Calculated properties

With PBEsol, we obtain for TiMoC in I-4m2 a calculated band gap of 0.00 eV.

With LDA, we obtain for fcc Ca in Fm-3m (-4.5% biaxial strain in the (001) plane) a density of states within about 0.2 eV of the Fermi level of 1.259 states/eV per atom, a mean Fermi velocity of 3.181 10⁵ m/s, a Drude plasma energy (mean over directions) of 3.250 eV, a Drude plasma energy (in the basal plane) of 3.307 eV, a Drude plasma energy (along c) of 3.133 eV and a resistivity times mean free path, ρλ (mean over directions) of 14.92 10⁻¹⁶ Ω m².

With r2SCAN, we obtain for 3C-SiC in F-43m a volume of 10.4 Å³/atom. As measured, SiC (F-43m) has a volume of 10.35 Å³/atom (diffraction).

With PBEsol, we obtain for ScCuSn in F-43m a density of states within about 0.2 eV of the Fermi level of 0.172 states/eV per atom, a mean Fermi velocity of 3.930 10⁵ m/s, a shear modulus (Hill average) of 58.13 GPa, a Young's modulus (Hill average) of 144.8 GPa, an elastic constant C11 of 169.8 GPa and an elastic constant C12 of 57.49 GPa.

Calculations on orthorhombic PtSi in Pnma with PBEsol yield a lattice constant a of 5.572 Å, a lattice constant b of 3.609 Å, a lattice constant c of 5.922 Å, a density of 12.45 g/cm³ and a mean distance to the nearest neighbour of 2.422 Å. In the lab, PtSi (Pnma) shows a = 5.577, b = 3.587, c = 5.916 Å (diffraction, on the paper's own axes) and a density of 12.4 g/cm³ (300 K).

With r2SCAN, we obtain for ScYGaN₃ in P3m1 a hole mass (harmonic mean over directions) of 0.665 m_e.

Calculations on TiAl₂Ru₃ in P4/mmm with PBEsol yield a density of states within about 0.2 eV of the Fermi level of 0.659 states/eV per atom, a shear modulus (Hill average) of 109.6 GPa, a Young's modulus (Hill average) of 282.7 GPa, an elastic constant C11 of 373.6 GPa, an elastic constant C12 of 145.1 GPa and an elastic constant C13 of 152.7 GPa.

With LDA, we obtain for TiVB2 in P4/mmm (on the lattice of TiVC2) a density of states within about 0.2 eV of the Fermi level of 0.328 states/eV per atom and a mean Fermi velocity of 6.504 10⁵ m/s.

Calculations on B₄C₃ in R-3m with PET-OMAD-S (machine-learned potential) yield a formation energy of 0.24 eV/atom.

Calculations on hexagonal InN (+4.5% biaxial strain in the (0001) plane, other dimensions held) with PBE yield an energy relative to the unstrained cell of 53.24 meV/atom and a mean in-plane stress, positive in tension of 10.44 GPa.

Calculations on antifluorite Li2S in Fm-3m (-2% uniaxial strain along [111]) with PBEsol (remark: doubtful) yield a volume of 14.9 Å³/atom. As measured, unstrained Li2S (Fm-3m) has a volume of 15.62 Å³/atom (diffraction).

Calculations on ZrGeC₂ in R3m with LDA (remark: doubtful) yield a hole mass (harmonic mean over directions) of 0.679 m_e.